DFT results

compound & space group & functional & V/N [A^3/atom] & experimental value \\
\hline
ZrW2O8 & P213 & LAK & 17.9 & volume = 17.44 Å³/atom (diffraction) \\